tetragonal UAg2Ge2 (space group I4/mmm, No. 139) / SevenNet-0 (machine-learned potential) / c44: 23.83 GPa / Voigt-Reuss-Hill Poisson ratio ν_VRH: 0.364 / longitudinal sound velocity v_l (polycrystalline): 3.406 km/s / polycrystalline transverse sound velocity: 1.573 km/s / elastic Debye temperature θ_D: 193.8 K
rhombohedral TiMoN2 (space group R-3m, No. 166) / MACE-MPA-0 (machine-learned potential) / c44: 142.0 GPa / Voigt-Reuss-Hill Poisson ratio ν_VRH: 0.320 / longitudinal sound velocity v_l (polycrystalline): 7.730 km/s / polycrystalline transverse sound velocity: 3.980 km/s / elastic Debye temperature θ_D: 617.8 K
NbMo2SiC4 (space group P3m1), P3m1 order with 30% unlike pairs / PET-OMat-S (machine-learned potential) / c44: 27.68 GPa / maximum zone-centre vibrational frequency of the computational cell: 699.1 cm⁻¹ / energy relative to the P3m1 ordering with 20% unlike pairs: -12.18 meV atom⁻¹ / Voigt-Reuss-Hill Poisson ratio ν_VRH: 0.390 / longitudinal sound velocity v_l (polycrystalline): 6.623 km/s / polycrystalline transverse sound velocity: 2.813 km/s
VPt7 (space group Fm-3m) / DFT (r2SCAN) / c44: 91.83 GPa / max. atomic spin moment m_s: 1.963 μB / Voigt-Reuss-Hill Poisson ratio ν_VRH: 0.364 / longitudinal sound velocity v_l (polycrystalline): 4.302 km/s / polycrystalline transverse sound velocity: 1.989 km/s / elastic Debye temperature θ_D: 269.5 K
CuIn3Sb2Te2 (space group P-4m2) / PET-OMAD-S (machine-learned potential) / c44: 26.42 GPa / Voigt-Reuss-Hill Poisson ratio ν_VRH: 0.312 / longitudinal sound velocity v_l (polycrystalline): 3.474 km/s / polycrystalline transverse sound velocity: 1.815 km/s / elastic Debye temperature θ_D: 190.2 K
ScMnGa (space group P4/nmm) / DFT (r2SCAN) (remark: doubtful) / c44: 54.22 GPa / orbital moment of the most magnetic element: 0.007 μB / Voigt-Reuss-Hill Poisson ratio ν_VRH: 0.259
tetragonal LaPtGaN (space group P4/nmm, No. 129) / PET-OMat-S (machine-learned potential) / c44: 61.97 GPa / Voigt-Reuss-Hill Poisson ratio ν_VRH: 0.320 / longitudinal sound velocity v_l (polycrystalline): 4.381 km/s / polycrystalline transverse sound velocity: 2.252 km/s / elastic Debye temperature θ_D: 286.8 K
tetragonal MgZrZn (space group P4/nmm, No. 129), in the unit cell of MgZrAg / PET-OMat-S (machine-learned potential) / c44: 44.79 GPa / Voigt-Reuss-Hill Poisson ratio ν_VRH: 0.277 / longitudinal sound velocity v_l (polycrystalline): 4.162 km/s / polycrystalline transverse sound velocity: 2.311 km/s / elastic Debye temperature θ_D: 278.8 K
TiCu2Al4 (space group R-3m) / MACE-MPA-0 (machine-learned potential) / c44: 67.18 GPa / Voigt-Reuss-Hill Poisson ratio ν_VRH: 0.269 / longitudinal sound velocity v_l (polycrystalline): 6.630 km/s / polycrystalline transverse sound velocity: 3.729 km/s / elastic Debye temperature θ_D: 500.9 K
full-Heusler MnRu2Sb / HISS / c44: 134.1 GPa / max. atomic spin moment m_s: 4.265 μB / Voigt-Reuss-Hill Poisson ratio ν_VRH: 0.258 / longitudinal sound velocity v_l (polycrystalline): 6.060 km/s / polycrystalline transverse sound velocity: 3.462 km/s / elastic Debye temperature θ_D: 466.7 K; vs lab value: ordered moment 4.4 μB (for Mn, neutron diffraction)
rhombohedral ordered MnCo2Sn0.75Si0.25 (space group R-3m, No. 166) / PET-OMat-S (machine-learned potential) / c44: 77.63 GPa / Voigt-Reuss-Hill Poisson ratio ν_VRH: 0.296 / longitudinal sound velocity v_l (polycrystalline): 5.848 km/s / polycrystalline transverse sound velocity: 3.146 km/s / elastic Debye temperature θ_D: 446.3 K
hexagonal Pt5Cu (space group P-62m, No. 189) / SevenNet-l3i5 (machine-learned potential) / c44: 36.36 GPa / Voigt-Reuss-Hill Poisson ratio ν_VRH: 0.388 / longitudinal sound velocity v_l (polycrystalline): 3.792 km/s / polycrystalline transverse sound velocity: 1.619 km/s / elastic Debye temperature θ_D: 219.9 K
Ti4Al3 (space group P6/mmm) / SevenNet-0 (machine-learned potential) / c44: 35.54 GPa / Voigt-Reuss-Hill Poisson ratio ν_VRH: 0.356 / longitudinal sound velocity v_l (polycrystalline): 6.385 km/s / polycrystalline transverse sound velocity: 3.021 km/s / elastic Debye temperature θ_D: 396.3 K
MoIr8 (space group I4/mmm) / SevenNet-0 (machine-learned potential) / c44: 105.3 GPa / Voigt-Reuss-Hill Poisson ratio ν_VRH: 0.389 / longitudinal sound velocity v_l (polycrystalline): 4.530 km/s / polycrystalline transverse sound velocity: 1.928 km/s / elastic Debye temperature θ_D: 265.2 K
rhombohedral Sc4FeZnAlGa (space group R3m, No. 160) / PET-OMat-S (machine-learned potential) / c44: 35.48 GPa / Voigt-Reuss-Hill Poisson ratio ν_VRH: 0.261 / longitudinal sound velocity v_l (polycrystalline): 5.312 km/s / polycrystalline transverse sound velocity: 3.021 km/s / elastic Debye temperature θ_D: 380.4 K
trigonal ordered Cd0.75Hg0.25Se0.625Te0.375 (space group P3m1, No. 156) / Stillinger-Weber (force field) / c44: 21.18 GPa / Voigt-Reuss-Hill Poisson ratio ν_VRH: 0.294 / longitudinal sound velocity v_l (polycrystalline): 3.501 km/s / polycrystalline transverse sound velocity: 1.891 km/s / elastic Debye temperature θ_D: 202.3 K
NbPt3 (space group Pm-3m), on the lattice of NbIr3 / DFT (r2SCAN) / c44: 116.8 GPa / Voigt-Reuss-Hill Poisson ratio ν_VRH: 0.367 / longitudinal sound velocity v_l (polycrystalline): 5.079 km/s / polycrystalline transverse sound velocity: 2.326 km/s / elastic Debye temperature θ_D: 317.7 K
hexagonal Ca2NiSi3 (space group P-62m, No. 189) / PET-OMat-S (machine-learned potential) / c44: 25.12 GPa / Voigt-Reuss-Hill Poisson ratio ν_VRH: 0.312 / longitudinal sound velocity v_l (polycrystalline): 5.441 km/s / polycrystalline transverse sound velocity: 2.846 km/s / elastic Debye temperature θ_D: 350.4 K
tetragonal FeCo2PtN (space group P4/mmm, No. 123) / SevenNet-0 (machine-learned potential) / c44: 52.45 GPa / Voigt-Reuss-Hill Poisson ratio ν_VRH: 0.331 / longitudinal sound velocity v_l (polycrystalline): 4.910 km/s / polycrystalline transverse sound velocity: 2.467 km/s / elastic Debye temperature θ_D: 373.5 K
rhombohedral Hf2PtNiSi2 (space group R3m, No. 160), in the unit cell of Ti2PtNiSi2 / PET-OMat-S (machine-learned potential) / c44: 102.5 GPa / Voigt-Reuss-Hill Poisson ratio ν_VRH: 0.322 / longitudinal sound velocity v_l (polycrystalline): 5.644 km/s / polycrystalline transverse sound velocity: 2.891 km/s / elastic Debye temperature θ_D: 384.1 K
rhombohedral Sc4Ag2LiAl (space group R-3m, No. 166) / hybrid DFT (HSE06) (remark: doubtful: differences from other cells or methods may come from unequal k-meshes, smearings or other settings) / c44: 33.99 GPa
cubic Mg2Pd (space group Fm-3m, No. 225) / DFT (PBEsol) / c44: 16.60 GPa / Voigt-Reuss-Hill Poisson ratio ν_VRH: 0.352 / longitudinal sound velocity v_l (polycrystalline): 4.593 km/s / polycrystalline transverse sound velocity: 2.197 km/s / elastic Debye temperature θ_D: 269.5 K
rhombohedral Mg2ScN (space group R-3m, No. 166) / hybrid DFT (HSE06) / c44: 19.57 GPa / Voigt-Reuss-Hill Poisson ratio ν_VRH: 0.296 / longitudinal sound velocity v_l (polycrystalline): 6.445 km/s / polycrystalline transverse sound velocity: 3.471 km/s / elastic Debye temperature θ_D: 443.0 K
tetragonal Mn4Pd5 (space group I4/mmm, No. 139) / PET-OMat-S (machine-learned potential) (remark: not the ground state) / c44: 74.28 GPa / Voigt-Reuss-Hill Poisson ratio ν_VRH: 0.323 / longitudinal sound velocity v_l (polycrystalline): 4.370 km/s / polycrystalline transverse sound velocity: 2.236 km/s / elastic Debye temperature θ_D: 301.9 K
tetragonal ordered LaAs0.125P0.375Sb0.5 (space group I4/mmm, No. 139) / DFT (PBEsol) / c44: 23.43 GPa / Voigt-Reuss-Hill Poisson ratio ν_VRH: 0.261 / longitudinal sound velocity v_l (polycrystalline): 4.351 km/s / polycrystalline transverse sound velocity: 2.476 km/s / elastic Debye temperature θ_D: 262.3 K
CdCr2GeO6 (space group R3), on the lattice of CdCr2SnO6 / DFT (r2SCAN) / c44: 78.77 GPa / max. atomic spin moment m_s: 2.676 μB / Voigt-Reuss-Hill Poisson ratio ν_VRH: 0.273 / longitudinal sound velocity v_l (polycrystalline): 6.805 km/s / polycrystalline transverse sound velocity: 3.802 km/s / elastic Debye temperature θ_D: 566.0 K
YAgCuIn (space group F-43m) / WC / c44: 54.30 GPa / Voigt-Reuss-Hill Poisson ratio ν_VRH: 0.330 / longitudinal sound velocity v_l (polycrystalline): 4.260 km/s / polycrystalline transverse sound velocity: 2.147 km/s / elastic Debye temperature θ_D: 268.5 K
tetragonal BaTa7O9 (space group P4/mmm, No. 123) / PET-OMAD-S (machine-learned potential) / c44: 107.3 GPa / Voigt-Reuss-Hill Poisson ratio ν_VRH: 0.263 / longitudinal sound velocity v_l (polycrystalline): 5.718 km/s / polycrystalline transverse sound velocity: 3.242 km/s / elastic Debye temperature θ_D: 461.0 K
LaMoN2 (space group R-3m) / MACE-MPA-0 (machine-learned potential) / c44: 111.7 GPa / Voigt-Reuss-Hill Poisson ratio ν_VRH: 0.317 / longitudinal sound velocity v_l (polycrystalline): 6.165 km/s / polycrystalline transverse sound velocity: 3.192 km/s / elastic Debye temperature θ_D: 449.1 K
tetragonal Cu3PTe4 (space group I-42m, No. 121) / PET-MAD-S 1.6 (machine-learned potential) / c44: 31.84 GPa / Voigt-Reuss-Hill Poisson ratio ν_VRH: 0.325 / longitudinal sound velocity v_l (polycrystalline): 3.829 km/s / polycrystalline transverse sound velocity: 1.951 km/s / elastic Debye temperature θ_D: 220.8 K
trigonal CoAu4Cu3 (space group P3m1, No. 156) / EAM (force field) / c44: 31.43 GPa / Voigt-Reuss-Hill Poisson ratio ν_VRH: 0.397 / longitudinal sound velocity v_l (polycrystalline): 3.633 km/s / polycrystalline transverse sound velocity: 1.503 km/s / elastic Debye temperature θ_D: 207.3 K
rhombohedral ordered Cs0.25Rb0.75GdS2 (space group R-3m, No. 166), in the unit cell of CsRb3Gd4Se8 / DFT (PBEsol) / c44: 13.79 GPa / max. atomic spin moment m_s: 6.932 μB / Voigt-Reuss-Hill Poisson ratio ν_VRH: 0.198 / longitudinal sound velocity v_l (polycrystalline): 3.450 km/s / polycrystalline transverse sound velocity: 2.117 km/s / elastic Debye temperature θ_D: 222.1 K